DFT results

Calculations on CoPS3 (C2/m) with RPBE (remark: it relaxed far from the starting structure) yield a lattice constant a of 5.838 Å, a lattice constant b of 10.111 Å, a lattice constant c of 8.590 Å and a cell angle β of 108.79 degrees. In experiments on it, a = 5.901 Å (on the paper's own axes).

With vdW-DF-cx, we obtain for Cr7C3 (Pnma) a lattice constant a of 4.455 Å, a lattice constant b of 6.869 Å and a lattice constant c of 11.967 Å. In experiments on it, a = 4.526, b = 7.01, c = 12.142 Å (diffraction, on the paper's own axes).

Calculations on Ga2SrS4 (Fddd, No. 70) with r2SCAN+D4 yield a lattice constant a of 12.208 Å, a lattice constant b of 20.505 Å and a lattice constant c of 20.845 Å. In the lab, it shows a = 12.222, b = 20.501, c = 20.843 Å (orthorhombic layered, single crystal, 293 K, Fddd setting, single-crystal XRD, on the paper's own axes).

With AM05, we obtain for In5CoCe (P4/mmm, No. 123) a lattice constant a of 4.551 Å and a lattice constant c of 7.414 Å. As measured, it has a = 4.613, c = 7.551 Å (tetragonal).

With HSEsol, we obtain for Fe2P-type Pt2Ge (P-62m) a lattice constant a of 6.643 Å and a lattice constant c of 3.517 Å. Experiment gives it a = 6.683, c = 3.527 Å (Fe2P type).

Calculations on rock-salt CsH (Fm-3m, No. 225) with optB86b-vdW yield a lattice constant a of 6.287 Å. In the lab, it shows a = 6.39 Å (rock salt).

Calculations on beryl (Al2Be3Si6O18) with vdW-DF2 yield a lattice constant a of 9.376 Å and a lattice constant c of 9.299 Å. In the lab, Al2Be3Si6O18 (P6/mcc) shows a = 9.215, c = 9.192 Å (beryl, 298 K, X-ray diffraction).

Calculations on rock-salt TiN with RPBE yield a lattice constant a of 4.274 Å. In the lab, it shows a = 4.244 Å.